Computed values

- Pb2TiSiO6 [P4/mmm]: GLLB-SC calculated band gap 2.64 eV
- Ge3Pt8Si5 [Pm]: LDA calculated band gap 0.00 eV
- FeNbSe4 [P-6m2]: LDA calculated band gap 0.00 eV
- Pb2SSe [P4/nmm]: PBEsol+SOC (remark: doubtful: the gap is so narrow that the bands may be crossed or inverted) calculated band gap 0.05 eV; vs lab value: PbS0.5Se0.5 (alloy, Fm-3m): band gap 0.33 eV (300 K)
- Ge4SeTe3 [R3m]: HSE06 calculated band gap 0.28 eV
- In3GaSe4, sheet, +4.8% uniaxial strain in its plane, at right angles to a shortest lattice vector: PBE calculated band gap 1.09 eV
- Al6MoO12 [R-3], shear strain of +1.12% between the [11-20] and [1-100] directions: PBEsol calculated band gap 2.45 eV
- Al3As3GaSb [Cm]: HSE06@PBE calculated band gap 1.52 eV
- AlHSiSr [P3m1], with the lattice vectors of SrAlGeH: HSE06@PBE calculated band gap 1.15 eV; vs lab value: unstrained AlHSiSr (P3m1): band gap 0.63 eV (powder, optical absorption)
- MgCu2ZnO4 [Pmmm]: r²SCAN+rVV10 calculated band gap 0.00 eV
- MoS4W, 2D sheet: r²SCAN+SOC calculated band gap 1.66 eV
- rocksalt ClLi [Fm-3m], -2% (001) biaxial strain: HSE06 calculated band gap 8.09 eV; vs lab value: unstrained ClLi (rock salt, Fm-3m): band gap 9.4 eV (mostly low-temperature values)